{"compound": "TaTiH", "space_group": "#129", "method": "r2SCAN meta-GGA", "net magnetization [μB per atom]": 0.00}
{"compound": "Pb3IF5", "space_group": "#187", "method": "DFT (PBE)", "mean atomic volume [Å3/atom]": 22.0}
{"compound": "Lu2CrF8", "space_group": "Cmmm", "method": "r²SCAN+U", "largest site-resolved magnetic moment [μ_B]": 2.98, "magnetic polarization J [T]": 0.00, "energetic preference for ferromagnetism over the lowest-lying alternative ordering [meV per magnetic atom]": -10}
{"compound": "TiHf2N4", "space_group": "#227", "method": "HSE06 hybrid DFT", "calculated E_gap [eV]": 1.66}
{"compound": "tetragonal spinel copper chromite", "system": "transition: Curie", "measured": "CuCr2O4 (spinel): Curie-Weiss temperature = -600 K", "method": "r²SCAN+U linear response", "Weiss constant θ from linear-response Jij [K]": -172}
{"compound": "Ti2CsCl7", "space_group": "#13", "method": "r2SCAN meta-GGA", "calculated E_gap [eV]": 0.89}
{"compound": "LiMn4O8", "space_group": "Cm", "method": "r²SCAN+U", "net magnetization [μB per atom]": 0.00}
{"compound": "Al2SnTe4", "space_group": "C2/c", "method": "r²SCAN+rVV10", "mean atomic volume [Å3/atom]": 32.0}
{"compound": "Be3B2O6", "space_group": "Cm", "method": "r2SCAN meta-GGA", "net magnetization [μB per atom]": 0.00}
{"compound": "Cu2Mg", "space_group": "#227", "measured": "formation enthalpy = -33.55 kJ/mol (298 K)", "method": "r2SCAN meta-GGA", "ΔHf [eV per atom]": -0.13}
{"compound": "MnWB", "space_group": "#62", "method": "r2SCAN meta-GGA", "density [g/cc]": 12.99, "decomposition energy (negative if stable) [meV/atom]": 4, "atomization energy per atom [eV per atom]": 6.15, "D(EF) [per eV per atom]": 0.30}
{"compound": "CoCsO2", "space_group": "#122", "measured": "CoCsO2 (Cmce): Néel temperature = 423.7 K (by muon-spin relaxation)", "method": "r²SCAN+U fit to orders, Monte Carlo", "antiferromagnetic ordering temperature T_N by total-energy mapping [K]": 711}
{"compound": "TiFeLiO4", "space_group": "#74", "method": "HSE06 hybrid DFT", "calculated minimum direct band gap [eV]": 3.12}
{"compound": "InPdSc", "space_group": "#189", "method": "DFT (PBE)", "mean atomic volume [Å3/atom]": 19.8}
{"compound": "dicalcium manganate (Ca2MnO4)", "space_group": "#139", "method": "r²SCAN+U", "mean atomic volume [Å3/atom]": 11.5}
{"compound": "BeLiN", "space_group": "#160", "method": "r²SCAN+rVV10", "ΔHf [eV per atom]": -0.99}
{"compound": "CrSm2N3", "space_group": "#71", "system": "without spin polarization", "method": "DFT (PBE)", "ΔHf [eV per atom]": -1.10}
{"compound": "Ni3Ge", "space_group": "#139", "method": "r2SCAN meta-GGA", "density [g/cc]": 9.35, "decomposition energy (negative if stable) [meV/atom]": 44, "atomization energy per atom [eV per atom]": 4.66, "D(EF) [per eV per atom]": 0.54}
{"compound": "Pt2Pd2Co", "space_group": "#139", "method": "r2SCAN meta-GGA", "ΔHf [eV per atom]": -0.11}
{"compound": "europium(II) tungstate (EuWO4)", "space_group": "#88", "method": "r2SCAN meta-GGA", "largest site-resolved magnetic moment [μ_B]": 6.66, "magnetic polarization J [T]": 0.96, "energetic preference for ferromagnetism over the lowest-lying alternative ordering [meV per magnetic atom]": 5}
{"compound": "V2CrLiO4", "space_group": "#13", "method": "r²SCAN+U", "largest site-resolved magnetic moment [μ_B]": 2.43, "magnetic polarization J [T]": 0.00, "energetic preference for ferromagnetism over the lowest-lying alternative ordering [meV per magnetic atom]": -236}
{"compound": "RbBrCl2", "space_group": "#140", "method": "r2SCAN meta-GGA", "density [g/cc]": 2.93, "decomposition energy (negative if stable) [meV/atom]": 19, "atomization energy per atom [eV per atom]": 2.36}
{"compound": "Sn4Pd4Hf3", "space_group": "#215", "method": "r2SCAN meta-GGA", "ΔHf [eV per atom]": -0.48}
{"compound": "Y5Au2Sb", "space_group": "I4/mcm", "method": "DFT (PBE)", "calculated E_gap [eV]": 0.00}